Simulation summary

Hf2PdSi2 [Immm], at 3 GPa
functional: r2SCAN
remark: without LO-TO splitting
maximum zone-center phonon frequency (no LO-TO splitting): 475 cm^-1

Ca2GeSiN4 [I-4]
functional: MN12-SX
computed electronic band gap: 5.09 eV

rocksalt SrO [Fm-3m], -1.6% uniaxial strain along [111]
functional: PBEsol
cell volume per atom: 16.8 A^3/atom
observed: unstrained SrO (Fm-3m): volume = 17.18 Å³/atom (diffraction)

Zn4Ag4Ge [I4/mmm]
functional: MACE-MPA-0 (machine-learned potential)
bulk modulus: 73 GPa

RuCr3Ta4N4 [I4mm]
functional: PET-OMat-S (machine-learned potential)
bulk modulus: 292 GPa

MgCdCu2O4 [R3m]
functional: TASK
magnetization M: 0.25 μB per atom

NiIrMnTi [Pmmm]
functional: r2SCAN
remark: not the ground state; without LO-TO splitting
maximum zone-center phonon frequency (no LO-TO splitting): 289 cm^-1

In2MgCl4 [C2/m]
functional: PBEsol
bulk modulus: 12 GPa

rock-salt CaTe [Fm-3m], -3.6% biaxial strain in the (001) plane
functional: PBEsol
lowest zone-centre optic mode frequency (negative when imaginary): 141.2 cm^-1
orientation-averaged phonon thermal conductivity at room temperature: 16.75 W/(m·K)
κ_L (⊥ c, 300 K): 19.94 W/(m·K)
lattice contribution to the c-axis thermal conductivity at room temperature: 10.39 W/(m·K)
average lattice thermal conductivity of the isotopically pure crystal at room temperature: 17.64 W/(m·K)

Ag2GeTeO6 [R3], on the lattice of Ag2SiTeO6
functional: HSE06
lowest zone-centre optic mode frequency (negative when imaginary): 78.78 cm^-1

Ca4SbCl5 [Immm]
functional: r2SCAN
remark: doubtful
CBM effective mass: 0.47 m₀

ordered Zn0.5Hg0.5Se [Cm], -1% uniaxial strain along [001]
functional: Stillinger-Weber (force field)
cell volume per atom: 25.2 A^3/atom

RhKSe2 [R3m], +3% biaxial strain in the (0001) plane
functional: PET-OMAD-S (machine-learned potential)
cell volume per atom: 23.0 A^3/atom

zinc-blende MgSe [F-43m], -1.5% biaxial strain in the (001) plane
functional: r2SCAN
elastic strain energy: 1.825 meV per atom
mean in-plane stress σ_∥ (positive = tensile): -0.756 GPa

La2Y3LiS8 [P1]
functional: r²SCAN+SOC
formation enthalpy: -2.34 eV per atom

Ga2MgSe4 [P-42m]
functional: r2SCAN
cell volume per atom: 25.4 A^3/atom